First-principles data

Within rVV10, ZrSn2S3Se3 [P3m1] is found to have a computed energy band gap of 0.50 eV. Within GW (G0W0 from r2SCAN), TaOCl2Br [C2/m] is found to have a computed energy band gap of 4.77 eV. Within HSE06, RuFeO3 [Amm2] (remark: not the ground state; doubtful) is found to have a computed energy band gap of 0.78 eV. Within r2SCAN, SrZnC2O6 [R-3] (biaxially strained by +1.5% in the (10-10) plane, cell otherwise fixed) is found to have a computed energy band gap of 4.63 eV. KBiSe2 [R3m] (at 3 GPa) was studied in HSE06, where its computed energy band gap equals 1.68 eV. Measurements on KBiSe2 (R-3m) at ambient pressure find a band gap of 1.09 eV (powder, diffuse reflectance). Within r2SCAN, Mg2CdZnO4 [I-42m] is found to have a computed energy band gap of 1.91 eV. MgZn4O5 [I4/mmm] was studied in DD-RSH-CAM, where its computed energy band gap equals 4.55 eV. Measurements on Mg0.2Zn0.8O (wurtzite, P63mc) find a band gap of 3.58 eV (film, 300 K, UV-Vis transmittance and reflectance). BaCaAu2As2 [C2/m] was studied in PBEsol, where its computed energy band gap equals 0.00 eV. Cd6Se5S [P31m] was studied in HSE06, where its computed energy band gap equals 1.66 eV. Within HSE06, CoPt5 [P-62m] is found to have a computed energy band gap of 0.00 eV. Within LDA, IrNiCu [I4mm] (at the lattice parameters of CoNiCu) is found to have a computed energy band gap of 0.00 eV. Within LC-ωPBE+SOC, In2O3 [P63/mmc] is found to have a computed energy band gap of 7.61 eV. Experiment gives In2O3 (Ia-3) a band gap of 2.6 eV. Hf3Rh [Fm-3m] was studied in PBEsol, where its computed energy band gap equals 0.00 eV. rhombohedral graphite (carbon) [R-3m] (applied [1-100]–[11-20] shear of +3.38%) was studied in LDA, where its computed energy band gap equals 0.00 eV. As measured, unstrained C (diamond, Fd-3m) has a band gap of 5.4 eV (0 K). HfMnAu4 [P4/mmm] (at 16 gigapascals) was studied in r2SCAN, where its computed energy band gap equals 0.00 eV. Ca3N2 [C2/m] was studied in HSEsol, where its computed energy band gap equals 2.47 eV. Experiment gives Ca3N2 (α, anti-bixbyite, Ia-3) a band gap of 1.55 eV. COSe [R3m] (at the lattice parameters of COS) was studied in DSH, where its computed energy band gap equals 6.90 eV. Within SOGGA, Ga5N2Sb3 [Imm2] is found to have a computed energy band gap of 0.00 eV. Within GW (G0W0 from r2SCAN), Mg2Sc3AlO8 [R-3m] is found to have a computed energy band gap of 6.77 eV. Within HSE06, Hf3TaN4 [Pmm2] (uniaxial strain ε = +0.75% along [100]) is found to have a computed energy band gap of 0.00 eV. Within PBEsol, LuTiSbO6 [P312] (at the lattice parameters of LuHfSbO6) is found to have a computed energy band gap of 2.41 eV. HfZrMo2Si2 [I4mm] was studied in MS0, where its computed energy band gap equals 0.00 eV. tellurium(IV) oxide [Fdd2] (applied [100]–[010] shear of +1.5%) was studied in PBEsol (remark: doubtful: it relaxed to a cell whose proportions differ from the given one's by over 8%), where its computed energy band gap equals 3.34 eV. When unstrained TeO2 (P41212) is measured, the band gap is 3.58 eV (powder, 295 K, diffuse reflectance). LaCuSb [I41md] (at the lattice parameters of LaPtSb) was studied in HSE06, where its computed energy band gap equals 0.00 eV.